DFT results

[PBE+D3(BJ)] tetragonal magnesium metagermanate [P4mm]: volume per atom = 11 Å^3/atom; vs experimental value: MgGeO3 (C2/c): volume = 10.88 Å³/atom (293 K, diffraction)
[PBE] Ag3Sb [Pmmn]: volume per atom = 20 Å^3/atom; vs experimental value: volume = 19.03 Å³/atom (diffraction)
[Tersoff (force field)] open-framework elemental silicon (Si24): volume per atom = 22 Å^3/atom; vs experimental value: Si (Fd-3m): volume = 20.02 Å³/atom (diffraction)
[PBE] monoclinic Ag3CuIn2Sn2 [Pm], +2.4% biaxial strain in the (100) plane: volume per atom = 22 Å^3/atom
[LDA] cubic LaZn [Pm-3m]: volume per atom = 24 Å^3/atom; vs experimental value: volume = 26.37 Å³/atom (diffraction)
[PBE] Pt2GeSi [Pm] (remark: doubtful: it includes the strain energy of another functional's geometry): ΔE_f = -0.6 eV per atom
[PBE] orthorhombic Zr3NbTi4Si8 [Pmm2], +2.4% biaxial strain in the (010) plane: DOS near E_F (about ±0.4 eV) = 0.590 states/eV per atom, E(ε) − E(0) = 6.635 meV/atom, mean in-plane normal stress in the tension-positive convention = 2.304 GPa
[PBE] tetragonal Nd2Mn3FeGe4 [P-4m2] (remark: 4f levels left out): calculated band gap on the k-point mesh, which may exceed the true gap (0 if below 0.1 eV) = 0.00 eV
[PBE] monoclinic HfZrTi2Si8 [Cm]: min. Si–1NN distance = 2.407 angstrom, distance from silicon to the furthest atom in its first coordination sphere = 2.805 angstrom
[TPSS] bcc elemental tantalum: volume per atom = 18 Å^3/atom; vs experimental value: volume = 18.01 Å³/atom (diffraction)
[PBE] PtAsF, 2D sheet, +0.75% uniaxial strain in its plane, at right angles to a shortest lattice vector (remark: doubtful): VBM depth below vacuum = 6.0 eV
[PBE] L12 Ag3Mg: Drude ħω_p (rms average over x, y and z) = 8.657 eV, bulk resistivity × MFP, directional mean = 8.716 10⁻¹⁶ Ω m², ν_VRH = 0.343, polycrystalline longitudinal sound velocity = 3.780 km/s, aggregate shear-wave velocity V_S = 1.849 km/s, Debye temperature from elastic constants = 235.8 K